ordered W0.5Mo0.5S2 (space group #6), freestanding sheet, 1 layer thick by DFT-LDA -> theoretical VBM–CBM gap 1.80 eV [expt.: W0.5Mo0.5S2 (alloy, P63/mmc): optical gap 1.87 eV (1 layer, reflectance contrast at room temperature)]
BiPO4 (space group Cmcm) by HSE06@PBE -> theoretical VBM–CBM gap 5.16 eV [expt.: BiPO4 (phase not stated): band gap 3.85 eV]
4H-SiC (space group P63mc), (10-10) surface, 10.7 Å film, hydrogen-capped by DFT (PBEsol) -> theoretical VBM–CBM gap 2.45 eV [expt.: bulk SiC (4H, P63mc): band gap 3.2 eV (298 K)]
ordered In0.5Ga0.5Se (space group #186), freestanding sheet, 1 layer thick by HSE06@PBE -> theoretical VBM–CBM gap 2.33 eV
YAgSe2 (space group P3m1) by HSE06@PBE -> theoretical VBM–CBM gap 2.63 eV
WO2 (space group P63/mmc), sheet, 1 layer by PBE0@PBE -> theoretical VBM–CBM gap 2.79 eV
Mn2V2O7 (manganese vanadium oxide) (space group #12), (010) slab, 8.5 Å thick film by DFT-LDA (remark: doubtful: the gap is so narrow that the bands may be crossed or inverted) -> theoretical VBM–CBM gap 0.05 eV [expt.: bulk Mn2V2O7 (beta, monoclinic thortveitite-like, C2/m): band gap 1.75 eV (powder, UV-vis diffuse reflectance)]
α-SnSe (space group Pnma), sheet, 4 layers by HSE06@PBE (remark: doubtful: the step to a band edge, which was taken from another method's bands, may not hold here) -> theoretical VBM–CBM gap 1.17 eV [expt.: SnSe (alpha phase, Pnma): band gap 1.4 eV (few layers, film, 6 layers, 4.2 K, scanning tunneling spectroscopy)]
SiO2 (space group #33) by DFT (PBEsol) -> theoretical VBM–CBM gap 5.67 eV [expt.: SiO2 (α-quartz, P3121): band gap 8.9 eV]
InAlCTe (space group R3m), (11-20) surface, 3.9 Å film by DFT-LDA -> theoretical VBM–CBM gap 1.34 eV
CdHgSeTe (space group #160) by DFT (PBEsol) -> theoretical VBM–CBM gap 0.00 eV
cubic ZnSe(110), 10.1 Å thick film by HSE06@PBE -> theoretical VBM–CBM gap 2.67 eV [expt.: bulk ZnSe (cubic, F-43m): band gap 2.8 eV]